| formula | symmetry | method | energy of formation [eV per atom] | experimental value |
|---|---|---|---|---|
| NaAgSc2S4 | C2/m | r2SCAN | -1.71 | - |
| NaPdH₂ | R3̄m | r2SCAN | -0.08 | - |
| LaMo₂B₆ | Immm | r2SCAN | -0.51 | - |
| beryllium aluminate (BeAl₂O₄) | R32 | r2SCAN | -3.09 | BeAl2O4 (Pnma): formation enthalpy -2301 kJ/mol (298 K, Kubaschewski's thermochemical tables) |
| Rb₂In₃ | I4/mmm | r2SCAN+rVV10 | -0.26 | - |
| Ba₂SrCa | Fm3̄m | r2SCAN | 0.04 | - |
| SrZnSb₂ | P4/nmm | r2SCAN+rVV10 | -0.69 | - |
| K₂Na₃Au₅H₁₅ | I4/mmm | r2SCAN | -0.18 | - |
| RaPt | Pm-3m | PBE | -0.53 | - |
| K₄Pt₃ | R3̄m | r2SCAN+rVV10 | 0.07 | - |
| ZrSn2S6 | C2/m | r2SCAN+rVV10 | -0.90 | - |
| Ca₂CdSb₂ | Cmc2₁ | r2SCAN+rVV10 | -0.96 | - |
| Tl₂ZnS₄ | I4̄ | r2SCAN+rVV10 | -0.40 | - |
| TaW2S6 | Cm | optB88-vdW | -0.97 | - |
| AgTiOF3 | Pc | optB86b-vdW | -2.64 | - |
| NaTlI | P4/nmm | r2SCAN+rVV10 | -0.79 | - |
| Sr₂H₂(BH₄)I | R3m | r2SCAN | -0.67 | - |
| sodium bifluoride (NaHF₂) | Pnnm | r2SCAN | -2.39 | NaHF2 (R-3m): formation enthalpy -920.5 kJ/mol (298.15 K, evaluated thermochemical table) |
| niobium pentoxide (Nb₂O₅) | C2 | r2SCAN | -2.88 | Nb2O5 (phase not stated): formation enthalpy -462.96 kcal/mol, or -2.868 eV/atom (298 K) |
| SiBCP | R3m | r2SCAN | -0.25 | - |
| YRh2Zn3 | P6/mmm | r2SCAN | -0.59 | - |
| alpha-silicon nitride | - | r2SCAN | -1.28 | formation enthalpy -828.7 kJ/mol (powder, 298.15 K, fluorine combustion calorimetry) |
| ScHf2Se6 | P-31m | r2SCAN+rVV10 | -1.52 | - |
| DyWN₂ | P6₃/mmc | r2SCAN | -0.96 | - |
| SnSb₂Te | R3m | r2SCAN | -0.12 | - |
| YAuAl3 | I4mm | r2SCAN | -0.65 | - |
| layered antiperovskite Li₇O₂Br₃ | I4/mmm | r2SCAN+rVV10 | -1.85 | - |
| RbNaGe2I6 | R3 | r2SCAN | -0.80 | - |
| antimony telluride (Sb₂Te₃) | P3̄m1 | optB86b-vdW | -0.11 | Sb2Te3 (R-3m): formation enthalpy -59.05 kJ/mol, or -0.1224 eV/atom (powder, 298 K, EMF with glycerol electrolyte) |
| hexagonal Na3Sb | P63/mmc | r2SCAN+rVV10 | -0.56 | formation enthalpy -219.5 kJ/mol, or -0.5687 eV/atom (298 K) |
| AcZn₃N₃ | R3̄ | HSE06 | -0.25 | - |
| LaScSi₂H₂ | Amm2 | r2SCAN | -0.67 | - |